Simulation summary

Task: estimate the r2SCANh result for boron carbide (Cm).
Answer: bulk modulus 250 GPa
When B4C (rhombohedral, R-3m) is measured, the bulk modulus is 254 GPa (298 K).

Q: What does AM05 give for manganese germanium diarsenide (I$\bar{4}$2d)?
A: The lattice constant a is 5.743 Å and the lattice constant c is 10.946 Å.

Q: What does an optimally tuned hybrid with spin-orbit coupling give for potassium triniobate (Cmcm) (at the r2SCAN geometry)?
A: The computed least direct gap is 5.07 eV.

Task: estimate the optB86b-vdW result for wurtzite zinc sulfide (P6$_{3}$mc).
Answer: energy of formation -0.85 eV/atom
Experimentally, ZnS (sphalerite, F-43m) has a formation enthalpy of -202.9 kJ/mol (298 K).

Task: estimate the B3LYP result for the europium gold antimonide EuAuSb (P6$_{3}$/mmc) (remark: in its own antiferromagnetic order).
Answer: net moment 0.00 μB/atom
Experiment gives it a saturation moment per atom of 2.273 μB (single crystal, in a saturating field, in the basal plane, Isothermal magnetization at 2 K).

Q: What does PBE+D3 give for perovskite potassium tantalate?
A: The bulk modulus is 195 GPa.
Experimentally, it has a bulk modulus of 230 GPa.

Task: estimate the r2SCAN+D4 result for B1 lead telluride.
Answer: computed band gap 1.06 eV
Experimentally, it has a band gap of 0.3 eV (approximate).

Task: estimate the optB86b-vdW result for layered cesium antimony iodide.
Answer: energy of formation -0.93 eV/atom

Q: What does HSE06 give for cesium tetrachlorocuprate (Pnma)?
A: The energy of formation is -1.56 eV/atom.

Task: estimate the PBE result for holmium orthoferrite (Pnma).
Answer: electronic permittivity 11.8

Task: estimate the r2SCAN+D3 result for rock-salt YN (Fm-3m).
Answer: computed least direct gap 0.96 eV
As measured, it has a smallest direct gap of 1.45 eV (powder, optical absorption edge).

Q: What does vdW-DF2 give for barium zinc tungstate (Fm$\bar{3}$m)?
A: The energy of formation is -2.77 eV/atom.

Task: estimate the vdW-DF3-opt2 result for ErPdSb (F-43m).
Answer: energy of formation -1.11 eV/atom

Task: estimate the HSE06 with spin-orbit coupling result for cesium tin iodide (Pnma) (after r2SCAN+rVV10 structural relaxation) (remark: it relaxed far from the starting structure).
Answer: computed band gap 0.72 eV

Q: What does PBE0 give for lithium manganese phosphate (Pnma)?
A: The lattice constant a is 10.458 Å, the lattice constant b is 6.099 Å and the lattice constant c is 4.733 Å.
In experiments on LiMnPO4 (Pnma), a = 10.456 Å (olivine, powder XRD, on the paper's own axes).

Q: What does HSE06+D3 give for δ-AuSn (P6$_{3}$/mmc)?
A: The energy of formation is -0.14 eV/atom.
In the lab, it shows a formation enthalpy of -0.158 eV per atom (at 273 K, by metal solution calorimetry).

Q: What does vdW-DF-cx give for PtSe2 (P-3m1) (remark: without LO-TO splitting)?
A: The top optical phonon is 215 cm-1.

Q: What does r2SCAN0 give for indium(I) bromide (Cmcm)?
A: The static permittivity is 53.4.
Experiment gives it a static permittivity of 34.7.

Task: estimate the B3LYP result for o-silicon phosphide (remark: it relaxed far from the starting structure).
Answer: energy of formation -0.19 eV/atom
In experiments on it, the formation enthalpy is -61.9 kJ/mol (298 K).

Q: What does revPBE+D3 give for Cs$_{2}$In$_{2}$(Te$_{4}$O$_{10}$)(TeO$_{3}$)$_{2}$ (P$\bar{1}$)?
A: The lattice constant a is 5.856 Å, the lattice constant b is 7.843 Å, the lattice constant c is 11.309 Å, the cell angle α is 79.16 degrees, the cell angle β is 89.55 degrees and the cell angle γ is 69.20 degrees.

Q: What does PBE0 give for γ′-Fe4N (Pm-3m)?
A: The net moment is 2.28 μB/atom.
As measured, it has a saturation moment per atom of 1.8 μB (γ', 0 K).

Q: What does BLYP give for the barium gadolinium indium selenide Ba$_{2}$GdInSe$_{5}$ (Cmc2$_{1}$)?
A: The spin moment of Gd is 6.88 μB.

Q: What does rev-vdW-DF2 give for magnetite (Fe3O4) (Fd-3m) (remark: the same as without the splitting, since it is a metal in rev-vdW-DF2)?
A: The highest phonon at Γ with LO-TO splitting is 613 cm⁻¹.

Q: What does PBEsol give for nantokite (copper(I) chloride) (at the r2SCAN geometry) (remark: on the structure from r²SCAN)?
A: The electronic permittivity is 5.65.
Experimentally, CuCl (F-43m) has an electronic permittivity of 3.57 (square of refractive index).

Task: estimate the vdW-DF3-opt2 result for palladium iodate (Pbca).
Answer: energy of formation -0.41 eV/atom

Q: What does HSE06 give for Ru2Ge3 (P-4c2) (on the r2SCAN structure)?
A: The computed band gap is 0.78 eV.
In the lab, it shows a band gap of 0.34 eV (tetragonal high-temperature phase, high-temperature phase, gap derived from resistivity, resistivity vs temperature).

Q: What does rev-vdW-DF2 give for BaSn$_{5}$ intermetallic (P6/mmm)?
A: The energy of formation is -0.36 eV/atom.

Q: What does LDA give for the lanthanum copper manganese sulfide La$_{4}$Cu$_{6}$MnS$_{10}$ (P$\bar{1}$)?
A: The volume is 18.0 Å³/atom.
Experimentally, it has a volume of 19.36 Å³/atom (diffraction).

Task: estimate the optB86b-vdW result for the cesium yttrium cadmium selenide CsYCdSe$_{3}$ (Cmcm).
Answer: energy of formation -1.42 eV/atom

Q: What does r2SCANh give for 413 MAX phase AlTi$_{4}$N$_{3}$?
A: The volume is 11.2 Å³/atom.
When it is measured, the volume is 11.33 Å³/atom (diffraction).

Q: What does G0W0 from PBE give for Hg$_{7}$InS$_{6}$Cl$_{5}$ (P$\bar{1}$) (after r2SCAN+rVV10 structural relaxation)?
A: The computed band gap is 2.56 eV.
In the lab, Hg7InS6Cl5 (triclinic) shows a band gap of 2.54 eV.

Task: estimate the HSEsol result for calcium magnesium silicide (Pnma).
Answer: energy of formation -0.48 eV/atom